Calculated properties

Q: What does PET-OMat-S+D3(BJ) (machine-learned potential) give for a sheet of NbSeSBr2 in P-1 (2 layers)?
A: The cleavage energy is 0.30 J/m².

Task: estimate the r²SCAN result for MoSeTe in R3m (remark: doubtful: it includes the strain energy of another functional's geometry).
Answer: energy of formation -0.49 eV per atom

Q: What does PBE give for tetragonal O6RuSnSr2 in I4/m (remark: not the ground state; doubtful: the cell and its end members may not have kept one structure)?
A: The energy of mixing from SrRuO3 and SrSnO3 in the I4/mcm structure is 45.69 meV/atom.

Task: estimate the PBEsol result for the (100) surface of monoclinic S2Se3TeZn6 in C2 (film thickness 11.9 Å).
Answer: ionization potential 5.48 eV

Q: What does PBE give for a neutral zirconium-on-hafnium antisite (site 2 of 2) in orthorhombic Hf3O8Zr in Amm2 (supercell size: 24 atoms)?
A: The mean outward shift of the defect site's first shell of neighbours is 0.017 Å and the largest shift of a host atom is 0.017 Å.

Task: estimate the PBEsol result for the (11-20) surface of rhombohedral C2CrTi in R-3m (film thickness 8.8 Å) (remark: doubtful).
Answer: work function 4.46 eV

Q: What does PBE give for trigonal CIn2O in P3m1?
A: The density of states within about 0.2 eV of the Fermi level is 0.200 states/eV per atom.

Q: What does PET-OMAD-S (machine-learned potential) give for a tin atom occupying a germanium lattice site (site 1 of 3) in orthorhombic Ge3Si5 in Pmm2 (1/12 substitution)?
A: The substitution energy is 0.44 eV.

Q: What does rVV10 give for monoclinic Br2Mn in C2/m (remark: doubtful: it relaxed to a cell whose proportions differ from the given one's by over 8%)?
A: The theoretical widest gap near the Fermi level is 1.566 eV and the theoretical gap between filled and empty levels is 1.566 eV.
As measured, Br2Mn (P-3m1) has a band gap of 4.4 eV (film, 1 layer, 1.7 K, scanning tunnelling spectroscopy).

Task: estimate the rev-vdW-DF2 result for La substituting for Zr in Zr2TiSe6 in C2/m (1 in 6).
Answer: substitution energy 0.35 eV

Task: estimate the PBE result for rhombohedral AlO3Sc in R3c.
Answer: energy of formation -3.21 eV per atom

Task: estimate the PBE+D3(BJ) result for a nanosheet of monoclinic MoSSe3W in Cm (2-layer slab) (remark: doubtful).
Answer: electron affinity 4.20 eV

Task: estimate the CHGNet 0.3.0+D3(BJ) (machine-learned potential) result for monoclinic AlSe in C2/m.
Answer: volume 24.4 Å³ per atom

Q: What does SevenNet-l3i5+D3(BJ) (machine-learned potential) give for a nanosheet of hexagonal BiClTe in P6_3mc (2-layer slab)?
A: The cleavage energy is 0.28 J/m².

Q: What does LDA give for a sheet of FeI2 in P-3m1 (1 layer)?
A: The net moment is 1.33 μB per atom.

Q: What does SCAN give for monoclinic CaMg2O6W in P2_1/c (remark: doubtful: it includes the strain energy of another functional's geometry)?
A: The energy of mixing from Ca3WO6 and Mg3WO6 in the P21/c structure is 55.01 meV/atom.

Q: What does PBEsol give for the (10-10) surface of 4H-CSi in P6_3mc (5.3 Å slab, dangling bonds saturated with H)?
A: The surface energy relative to the bulk and H2 molecules is -0.006 J/m².

Q: What does PBE give for a (0001) film of MgAl2 (about 7 Å thick ({111} on the underlying cubic axes), with In for the outermost Al) (remark: doubtful)?
A: The work function is 3.67 eV.

Q: What does PBEsol give for a neutral Be vacancy in BeZn3O4 in I-42m (32-atom cell, from the pure elements)?
A: The defect formation energy is 8.46 eV.

Q: What does PBE give for orthorhombic In2NPSr4 in Amm2?
A: The bulk modulus is 27 GPa.

Q: What does HSEsol give for the (110) surface of InSb-I (film thickness 9.4 Å)?
A: The ionization potential is 5.02 eV.
Measurements on it find an ionisation energy of 4.77 eV (single crystal, (110) face, 300 K, p-type, 5e14 cm-3, photoelectric emission).

Q: What does HSE06@PBE give for the (010) surface of monoclinic Mg2O3Zn in C2/m (film thickness 13.6 Å)?
A: The ionization potential is 6.53 eV.

Q: What does PBEsol give for AgTlI2 in I4/mcm?
A: The energy of formation is -0.55 eV per atom.

Q: What does PBE give for a sulfur atom occupying a chlorine lattice site in antiperovskite ClNa3O (1/8 substitution) (remark: doubtful: it includes the strain energy of another functional's geometry)?
A: The substitution energy is 2.48 eV.

Task: estimate the WC result for trigonal Ba3HfO9Ti2 in P-3m1 (remark: doubtful).
Answer: hole mass (harmonic mean over directions) 1.126 m_e

Q: What does rev-vdW-DF2 give for a nanosheet of rhombohedral Bi2GeTe4 in R-3m (2-layer slab)?
A: The ionization potential is 5.04 eV.

Q: What does PBEsol give for a neutral P vacancy in zinc-blende BP in F-43m (32-atom cell, B-rich)?
A: The defect formation energy is 5.07 eV.

Task: estimate the r²SCAN result for the (100) surface of tetragonal O6PbSrTiZr in I-4 (film thickness 11.4 Å).
Answer: surface energy 1.14 J/m²

Q: What does PET-OMAD-S (machine-learned potential) give for In2AlGaSb4 in I-4?
A: The volume is 31.5 Å³ per atom.

Q: What does r²SCAN give for W substituting for Nb in A15 Nb3Al in Pm-3n (1 in 24)?
A: The density of states within about 0.4 eV of the Fermi level is 1.156 states/eV per atom.

Task: estimate the PET-OMat-S (machine-learned potential) result for Zr4Nb2C3N3 in Pm.
Answer: shear modulus (Hill average) 147.6 GPa, Young's modulus (Hill average) 368.7 GPa and highest zone-centre vibration of the computed cell 609.7 cm⁻¹

Q: What does MACE-MPA-0 (machine-learned potential) give for trigonal AsCuGaPt in P3m1?
A: The elastic constant C44 is 33.37 GPa and the Poisson's ratio (Hill average) is 0.394.